Simulation summary

GLLB-SC gives ordered In0.5Ga0.25Al0.25N (Pm) a reciprocal of the direction-averaged inverse hole effective mass of 0.433 m_e. DFT-PBE gives BaZnOSe (Pm) (biaxially strained by -3% in the (001) plane) (remark: doubtful) a reciprocal of the direction-averaged inverse hole effective mass of 0.583 m_e and a strain energy E_s of 8.447 meV atom⁻¹. DFT (LDA) predicts that Mg6O5S (P2/m) (uniaxially strained by -2.25% along [010]) (remark: doubtful) has a reciprocal of the direction-averaged inverse hole effective mass of 0.516 m_e. DFT (r2SCAN) gives ZrGeO4 (I-4m2) a reciprocal of the direction-averaged inverse hole effective mass of 4.717 m_e, a shear modulus (VRH average) of 58.74 GPa, a Young's modulus (Voigt–Reuss–Hill average) of 159.7 GPa, a c11 of 317.3 GPa and a c12 of 109.4 GPa. DFT (LDA) predicts that TlCaBr3 (Pm-3m) has a reciprocal of the direction-averaged inverse hole effective mass of 1.444 m_e. PBE+D3 gives PbCaO2 (Pmma) a reciprocal of the direction-averaged inverse hole effective mass of 0.367 m_e. DFT-PBEsol predicts that beta-Ge3N4 (+3% strain along [0001], no Poisson relaxation) has a reciprocal of the direction-averaged inverse hole effective mass of 1.375 m_e, a strain energy E_s of 12.84 meV atom⁻¹ and a uniaxial tensile stress (negative in compression) of 11.22 GPa. DFT-PBEsol gives Sr2TiSnO6 (P4/mmm) (remark: doubtful) a reciprocal of the direction-averaged inverse hole effective mass of 1.084 m_e. DFT-PBE gives MgI2O6 (P2_1) (under +6.75% shear between [010] and [001]) (remark: doubtful) a reciprocal of the direction-averaged inverse hole effective mass of 3.986 m_e. DFT-PBEsol predicts that gamma-Zn3P2O8 (P2_1/c) (uniaxially strained by +1% along [010]) has a reciprocal of the direction-averaged inverse hole effective mass of 2.148 m_e, a strain energy E_s of 0.152 meV atom⁻¹ and a uniaxial tensile stress (negative in compression) of 0.587 GPa. TASK gives ordered CdScIn0.5Ga0.5O4 (C2/m) (biaxially strained by -3% in the (010) plane) (remark: doubtful) a reciprocal of the direction-averaged inverse hole effective mass of 1.491 m_e. DFT-PBE gives KO3Br (R3m) a reciprocal of the direction-averaged inverse hole effective mass of 1.911 m_e. DFT-PBE gives a sheet of MnCl2 a reciprocal of the direction-averaged inverse hole effective mass of 1.118 m_e, an average two-dimensional elastic modulus E_2D of 30.40 N/m and a largest local magnetic moment (spin contribution) of 4.463 Bohr magnetons. DFT-PBEsol predicts that ordered CuIn0.5Ga0.5O2 (P-3m1) (remark: doubtful) has a reciprocal of the direction-averaged inverse hole effective mass of 3.052 m_e. rev-vdW-DF2 gives Sc2Ge2Te5 (P-3m1) a reciprocal of the direction-averaged inverse hole effective mass of 0.676 m_e. PBE+D3(BJ) gives ScAsSe2Te (R3m) a reciprocal of the direction-averaged inverse hole effective mass of 0.620 m_e, a shear modulus (VRH average) of 33.68 GPa, a Young's modulus (Voigt–Reuss–Hill average) of 82.36 GPa, a c11 of 104.8 GPa and a c12 of 26.45 GPa. DFT-PBE predicts that B3PAsSb (P3m1) has a reciprocal of the direction-averaged inverse hole effective mass of 0.268 m_e, a shear modulus (VRH average) of 112.8 GPa, a Young's modulus (Voigt–Reuss–Hill average) of 258.6 GPa, a c11 of 278.8 GPa and a c12 of 47.10 GPa. DFT-PBE predicts that Al6N5P (Cm) (biaxially strained by -3% in the (001) plane) (remark: doubtful) has a reciprocal of the direction-averaged inverse hole effective mass of 0.365 m_e. DFT (LDA) predicts that ordered Sc0.5Ga0.25Al0.25N (C2/m) has a reciprocal of the direction-averaged inverse hole effective mass of 0.633 m_e. revTPSS gives HfSiO4 (I4_1md) (under an applied pressure of 15 GPa) a reciprocal of the direction-averaged inverse hole effective mass of 1.610 m_e. DFT-PBE predicts that HfZrO4 (P21/m) (+4.5% shear strain between [100] and [010]) (remark: doubtful) has a reciprocal of the direction-averaged inverse hole effective mass of 1.633 m_e. DFT (r2SCAN) predicts that CsInO2 (P6_3/mmc) has a reciprocal of the direction-averaged inverse hole effective mass of 0.995 m_e. WC gives YSc2InN4 (Pmm2) (+1% biaxial strain in the (001) plane) a reciprocal of the direction-averaged inverse hole effective mass of 0.353 m_e. DFT-PBE predicts that rhombohedral LaFeO3 (biaxially strained by -4.5% in the (0001) plane) has a reciprocal of the direction-averaged inverse hole effective mass of 0.463 m_e, a largest local magnetic moment (spin contribution) of 3.617 Bohr magnetons, a strain energy E_s of 61.91 meV atom⁻¹ and a mean in-plane normal stress in the tension-positive convention of -19.30 GPa. When unstrained LaFeO3 (Pnma) is measured, the ordered moment is 4 μB (for Fe, 290 K, neutron powder diffraction).